Computed values

crystal	space group	case	measured	method	remark	result
Y6P3TeSe2	C2/m	-	-	r²SCAN	-	mean distance from the Y site to its 6 nearest neighbours 2.902 Å
pyrite-type GeN2	Pa-3	+1% biaxial strain in the (001) plane	-	HSE06	-	computed band gap 3.63 eV
rhombohedral ordered GaP0.4As0.4Sb0.2	R3m	3 GPa	-	r²SCAN	-	lattice constant a 3.960 Å; lattice constant c 48.63 Å; density 5.146 g/cm³; mean distance to the nearest neighbour 2.390 Å; shortest distance from Ga to its first shell of neighbours 2.322 Å; longest distance from Ga to its first shell of neighbours 2.605 Å
chalcopyrite copper indium disulfide	-	-	thermal conductivity 0.037 W/(cm K) (chalcopyrite)	r²SCAN	-	lowest optical phonon at the zone centre (negative if imaginary) 71.98 cm⁻¹; mean lattice thermal conductivity at 300 K 9.171 W/(m K); lattice thermal conductivity across the c axis at 300 K 9.038 W/(m K); lattice thermal conductivity along the c axis at 300 K 9.436 W/(m K); mean lattice thermal conductivity at 300 K with a single isotope of each element 9.207 W/(m K)
tetragonal ordered Ta2Mo0.5W2.5	P4/mmm	-	-	r²SCAN+SOC	-	formation energy -0.10 eV/atom
MnP-type PdSi	Pnma	-1.2% biaxial strain in the (100) plane	-	HSE06	-	density of states within about 0.2 eV of the Fermi level 0.202 states/eV per atom; mean in-plane stress, positive in tension -3.837 GPa
cubic Cl6Cs2Si	Fm-3m	-	-	B3PW91	-	computed smallest direct gap 5.179 eV
orthorhombic FeMn2Ni	Pmm2	2 GPa	-	HSE06	-	computed band gap 0.00 eV
tetragonal ordered Si0.5Ge0.1Sn0.4	I-4m2	8 GPa	-	r²SCAN	without LO-TO splitting	highest zone-center phonon 404 cm-1
tetragonal ordered Fe4CoSn0.5Ge0.5	I4/mmm	-	-	PET-OMat-S (machine-learned potential)	-	lowest optical phonon at the zone centre (negative if imaginary) 108.2 cm⁻¹
KN3	R-3m	+6.75% shear strain between [1-100] and [11-20]	unstrained KN3 (I4/mcm): static permittivity 6.9	r²SCAN+D3(BJ)-ATM	-	static dielectric constant 4.1
cubic AsAuBaSr	F-43m	in the BaSrAuSb lattice	-	M06-2X	-	computed band gap 2.74 eV
tetragonal AuGa2Ti	P4/mmm	in the TiAuAl2 lattice	-	MACE-MPA-0 (machine-learned potential)	without LO-TO splitting	highest zone-center phonon 220 cm-1
tetragonal BaCu2Se2	I4_1/amd	-	BaCu2Se2 (Pnma): band gap 1.8 eV (powder, 295 K, diffuse reflectance)	LC-ωPBE	-	computed smallest direct gap 7.281 eV
SrB2Te4	Cccm	-	-	LDA	-	computed band gap 0.34 eV
monoclinic Ba2Bi2O2S3	C2/m	-2.25% biaxial strain parallel to (100)	-	optB88-vdW	-	volume 25.0 Å³/atom
VIr	C2/m	-	VIr (P4/mmm): volume 14.00 Å³/atom (diffraction)	r²SCAN+rVV10	-	volume 13.5 Å³/atom
cubic Fe2NiSn	F-43m	-	-	PBEsol+DMFT	-	computed band gap 0.00 eV
3R-MoSSe	-	-0.75% biaxial strain parallel to (0001)	MoSSe (P3m1): optical gap 1.68 eV (film, 1 layer, photoluminescence)	GW (G₀W₀@HSE06)	doubtful: the step to a band edge, which was taken from another method's bands, may not hold here	computed band gap 1.42 eV
LiNbO3-type MgTiO3	R3c	-1.5% uniaxial strain along [0001]	-	PBEsol+DMFT	-	largest lasting moment of a d shell in the paramagnet 0.000 μB; largest instantaneous moment of a d shell 1.168 μB
orthorhombic ordered AlP0.25As0.25Sb0.5	Amm2	-	-	HSE03	-	hole mass (harmonic mean over directions) 0.235 m_e
Sc2TiRh3	P4/mmm	-	-	HSE06	doubtful: it includes the strain energy of another functional's geometry	formation energy -1.13 eV/atom
zincblende magnesium telluride	-	[110] axis strained uniaxially by -2%	unstrained MgTe (P63mc): volume 33.00 Å³/atom (diffraction)	r²SCAN	-	volume 33.5 Å³/atom
trigonal ordered CdS0.25Se0.25Te0.5	P3m1	-	-	Stillinger-Weber (force field)	-	lowest optical phonon at the zone centre (negative if imaginary) 41.93 cm⁻¹